Calculated properties

formula & space group & system & theory & remark & result & expt. \\
\hline
CdHg4S5 & I-4 & - & PET-OMAD-S (machine-learned potential) & - & lowest zone-center optical phonon frequency (negative if imaginary) 24.88 1/cm & - \\
InTe & Fm-3m & - & PBEsol & - & lattice parameter a 6.160 Å; mass per unit volume 6.890 g cm⁻³; average nearest-neighbor distance ⟨d$_{NN}$⟩ 3.080 Å & a = 6.16 Å (NaCl type, made at high pressure and temperature); InTe (tetragonal, I4/mcm): density 6.29 g/cm³ \\
Fe$_{5}$CoNi & R3m & - & MACE-MPA-0 (machine-learned potential) & without LO-TO splitting & highest phonon wavenumber at q = 0 (without LO–TO splitting) 217 1/cm & - \\
face-centered cubic Pd & - & biaxial ε$_{∥}$ = +0.75%, (111) plane & r2SCAN & - & lattice parameter a 3.923 Å; mass per unit volume 11.71 g cm⁻³; average nearest-neighbor distance ⟨d$_{NN}$⟩ 2.760 Å; shortest Pd–neighbor distance in the first coordination shell 2.760 Å; longest Pd–neighbour distance in the first coordination sphere 2.788 Å; strain component in the direction normal to (111) -0.794 % & unstrained Pd (cubic, Fm-3m): a = 3.89 Å, density 12.02 g/cm³ (293 K) \\
ScO2 & C2/m & +1.2% biaxial strain in the (001) plane & HSE06 & - & calculated bandgap 5.22 eV & - \\
Y3Ni3Cd2N2 & R-3m & on the lattice of Y3Ni3Zn2N2 & HSE06 & - & DOS within ~0.4 eV of E$_{F}$ 0.283 states/eV per atom & - \\
V2ReS6 & Cm & -1.5% uniaxial strain along [010] & HSE06+D3(BJ) & - & DOS within ~0.2 eV of E$_{F}$ 0.320 states/eV per atom & - \\
C$_{8}$H$_{6}$N$_{2}$O$_{2}$Se$_{4}$ & P-1 & - & r²SCAN+D3(BJ) & - & mass per unit volume 2.764 g cm⁻³; average nearest-neighbor distance ⟨d$_{NN}$⟩ 1.320 Å; lattice parameter a 4.692 Å; b lattice parameter 6.004 Å; lattice parameter c 10.57 Å; average first-shell bond length around the Se site 1.853 Å & - \\
Pb$_{2}$ZnO$_{2}$Cl$_{2}$ & C2/m & biaxial ε$_{∥}$ = -1.5%, (001) plane & rev-vdW-DF2 & - & V/N 19.9 Å³/atom & - \\
CH4N2Se & P-421m & +3% biaxial strain in the (001) plane, other dimensions held & r²SCAN+D3(BJ) & - & calculated bandgap 3.71 eV & - \\
SnCu$_{3}$O$_{4}$ & Pc & - & MACE-MPA-0 (machine-learned potential) & doubtful: it relaxed to a cell whose proportions differ from the given one's by over 8% & polycrystalline shear wave velocity 1.798 km/s; Debye temperature (elastic) 257.3 K & - \\
Mg$_{2}$Pb$_{3}$GeSn$_{2}$Se$_{8}$ & C2/m & - & PET-MAD-S 1.6 (machine-learned potential) & - & heat of formation -0.68 eV/atom & - \\
L12 Pd$_{3}$Sn & Pm-3m & biaxial ε$_{∥}$ = +3%, (111) plane & LDA & - & V/N 15.8 Å³/atom & unstrained Pd3Sn (Pm-3m): volume 15.71 Å³/atom (diffraction) \\
In$_{3}$Ga$_{2}$P$_{2}$As$_{3}$ & Imm2 & biaxial ε$_{∥}$ = -3.6%, (010) plane & HSE06 & - & longest P–neighbour distance in the first coordination sphere 2.534 Å; strain component in the direction normal to (010) 2.670 % & - \\
TaWCo$_{6}$ & I4mm & - & SevenNet-0 (machine-learned potential) & - & bulk modulus 261 GPa & - \\
Mg2CdI6 & C2/m & at 4 GPa & r²SCAN+D3(BJ) & doubtful & m$_{h}$* (harmonic average over directions) 0.799 mₑ & - \\